triclinic NaH2As3O9 [P-1]
functional: r2SCAN shifted to the HSE06 gap
refractive index at long wavelengths: 1.70
electronic permittivity: 2.88
refractive index at 589 nm: 1.72
birefringence at long wavelengths: 0.028
birefringence at 589 nm: 0.029
Abbe number: 50

monoclinic KSnH [P21/m]
functional: r2SCAN+rVV10 shifted to the HSE06 gap
refractive index at long wavelengths: 2.85
electronic permittivity: 8.12
refractive index at 589 nm: 3.42
birefringence at long wavelengths: 1.113
birefringence at 589 nm: 2.037
onset of direct absorption at 1 per μm: 0.92 eV

tetragonal Ba3Hf2O5S2 [I4/mmm]
functional: r2SCAN shifted to the HSE06 gap
refractive index at long wavelengths: 2.14
electronic permittivity: 4.58
refractive index at 589 nm: 2.20
birefringence at long wavelengths: 0.026
birefringence at 589 nm: 0.034
Abbe number: 25

monoclinic AgGeTeO6 [C2/c]
functional: r2SCAN shifted to the HSE06 gap
refractive index at long wavelengths: 2.36
electronic permittivity: 5.57
refractive index at 589 nm: 3.32
birefringence at long wavelengths: 0.428
birefringence at 589 nm: 1.515
onset of direct absorption at 1 per μm: 2.18 eV

KDP-type NH6AsO4
functional: r2SCAN shifted to the HSE06 gap
refractive index at long wavelengths: 1.57
electronic permittivity: 2.46
refractive index at 589 nm: 1.58
birefringence at long wavelengths: 0.071
birefringence at 589 nm: 0.074
Abbe number: 62
observed: refractive index = 1.5217 (tetragonal, at 589 nm, along c)

orthorhombic MgHfN2 [Pnma]
functional: r2SCAN shifted to the HSE06 gap
refractive index at long wavelengths: 2.37
electronic permittivity: 5.60
refractive index at 589 nm: 2.47
birefringence at long wavelengths: 0.104
birefringence at 589 nm: 0.146
onset of direct absorption at 1 per μm: 3.18 eV

Rb2Mg3PaF12 [R-3m]
functional: r2SCAN shifted to the HSE06 gap
refractive index at long wavelengths: 1.44
electronic permittivity: 2.07
refractive index at 589 nm: 1.45
birefringence at long wavelengths: 0.010
birefringence at 589 nm: 0.010
Abbe number: 96

monoclinic Fr2Cd2O3 [C2/m]
functional: r2SCAN shifted to the HSE06 gap
refractive index at long wavelengths: 2.04
electronic permittivity: 4.14
refractive index at 589 nm: 2.29
birefringence at long wavelengths: 0.088
birefringence at 589 nm: 0.231
onset of direct absorption at 1 per μm: 2.04 eV

tetragonal RbPaO2S [P4mm]
functional: r2SCAN shifted to the HSE06 gap
refractive index at long wavelengths: 2.15
electronic permittivity: 4.61
refractive index at 589 nm: 2.24
birefringence at long wavelengths: 0.260
birefringence at 589 nm: 0.344
Abbe number: 15

beta-UO2(SO4)
functional: r2SCAN shifted to the HSE06 gap
refractive index at long wavelengths: 1.76
electronic permittivity: 3.09
refractive index at 589 nm: 1.80
birefringence at long wavelengths: 0.074
birefringence at 589 nm: 0.060
Abbe number: 26

orthorhombic KAl(BH4)4 [Fddd]
functional: r2SCAN shifted to the HSE06 gap
refractive index at long wavelengths: 1.55
electronic permittivity: 2.41
refractive index at 589 nm: 1.57
birefringence at long wavelengths: 0.038
birefringence at 589 nm: 0.041
Abbe number: 51

monoclinic CrICl2 [C2/m]
functional: r2SCAN+U+rVV10 shifted to the HSE06 gap
refractive index at long wavelengths: 2.19
electronic permittivity: 4.79
refractive index at 589 nm: 2.35
birefringence at long wavelengths: 0.257
birefringence at 589 nm: 0.359
Abbe number: 7.9

tetragonal Cu2ZnGeSe4 [I-4]
functional: r2SCAN shifted to the HSE06 gap
refractive index at long wavelengths: 3.09
electronic permittivity: 9.53
refractive index at 589 nm: 4.03
birefringence at long wavelengths: 0.002
birefringence at 589 nm: 0.419
onset of direct absorption at 1 per μm: 1.12 eV

monoclinic NaAu(SO4)2 [P21/c]
functional: r2SCAN shifted to the HSE06 gap
refractive index at long wavelengths: 1.81
electronic permittivity: 3.29
refractive index at 589 nm: 1.88
birefringence at long wavelengths: 0.312
birefringence at 589 nm: 0.390
Abbe number: 14

tetragonal CdAs2 [P41212]
functional: r2SCAN+rVV10 shifted to the HSE06 gap
refractive index at long wavelengths: 3.20
electronic permittivity: 10.2
refractive index at 589 nm: 4.14
birefringence at long wavelengths: 0.066
birefringence at 589 nm: 0.235
onset of direct absorption at 1 per μm: 1.67 eV
observed: CdAs2 (I4122): electronic permittivity = 10 (high-frequency reflectivity), size of the birefringence = 0.3 (at 10000 nm, optically positive, infrared dispersion of the refractive indices)

trigonal HgGaSBr [P3m1]
functional: r2SCAN+rVV10 shifted to the HSE06 gap
refractive index at long wavelengths: 2.49
electronic permittivity: 6.19
refractive index at 589 nm: 2.84
birefringence at long wavelengths: 0.034
birefringence at 589 nm: 0.145
onset of direct absorption at 1 per μm: 2.26 eV

monoclinic Ba3Se4I2 [C2/c]
functional: r2SCAN+rVV10 shifted to the HSE06 gap
refractive index at long wavelengths: 2.25
electronic permittivity: 5.05
refractive index at 589 nm: 2.40
birefringence at long wavelengths: 0.205
birefringence at 589 nm: 0.333
onset of direct absorption at 1 per μm: 2.71 eV

Rb2Hg2IrO6 [P-1]
functional: r2SCAN shifted to the HSE06 gap
refractive index at long wavelengths: 2.32
electronic permittivity: 5.40
refractive index at 589 nm: 3.01
birefringence at long wavelengths: 0.610
birefringence at 589 nm: 1.542
onset of direct absorption at 1 per μm: 1.97 eV

triclinic Li4MnVW2O12 [P1]
functional: r2SCAN+U shifted to the HSE06 gap
refractive index at long wavelengths: 2.24
electronic permittivity: 5.03
refractive index at 589 nm: 2.35
birefringence at long wavelengths: 0.106
birefringence at 589 nm: 0.130
onset of direct absorption at 1 per μm: 3.01 eV

monoclinic C7H7BrN2O [P21]
functional: r2SCAN+rVV10 shifted to the HSE06 gap
refractive index at long wavelengths: 1.79
electronic permittivity: 3.21
refractive index at 589 nm: 1.84
birefringence at long wavelengths: 0.134
birefringence at 589 nm: 0.157
Abbe number: 23

trigonal BiUTiO6 [P-31c]
functional: r2SCAN+U shifted to the HSE06 gap
refractive index at long wavelengths: 2.28
electronic permittivity: 5.19
refractive index at 589 nm: 2.36
birefringence at long wavelengths: 0.136
birefringence at 589 nm: 0.142
Abbe number: 20

SrCuP2O7 [P21/c]
functional: r2SCAN shifted to the HSE06 gap
refractive index at long wavelengths: 1.65
electronic permittivity: 2.71
refractive index at 589 nm: 1.66
birefringence at long wavelengths: 0.047
birefringence at 589 nm: 0.054
Abbe number: 56

triclinic K4MnO4 [P-1]
functional: r2SCAN+U shifted to the HSE06 gap
refractive index at long wavelengths: 1.73
electronic permittivity: 2.99
refractive index at 589 nm: 1.79
birefringence at long wavelengths: 0.085
birefringence at 589 nm: 0.106
onset of direct absorption at 1 per μm: 2.53 eV

monoclinic Ca2FeN2 [C2/m]
functional: r2SCAN shifted to the HSE06 gap
refractive index at long wavelengths: 2.70
electronic permittivity: 7.30
refractive index at 589 nm: 3.43
birefringence at long wavelengths: 0.300
birefringence at 589 nm: 0.285
onset of direct absorption at 1 per μm: 1.77 eV